Computed values

Compound	Space group	System	Functional	Mean atomic volume [Å³/atom]	experimental value
HfNTi3	Pmn21, no. 31	-	r²SCAN	16	-
Mo5PtTa6	Immm, no. 71	-	r²SCAN	17	-
KLiO	Cmce, no. 64	-	HSE06	15	-
Ga13In14P28Sb	R3, no. 146	nonmagnetic calculation	r2SCANh	23	-
As3Sb3Se16W8	P3, no. 143	-	r2SCAN+D4	24	-
portlandite calcium hydroxide	-	-	r²SCAN	11	volume = 10.96 Å³/atom (diffraction)
NiAs-type palladium antimonide	-	-	r²SCAN	21	volume = 20.10 Å³/atom (diffraction)
LiSrSb	Pnma	-	r2SCAN+rVV10	27	volume = 27.29 Å³/atom (diffraction)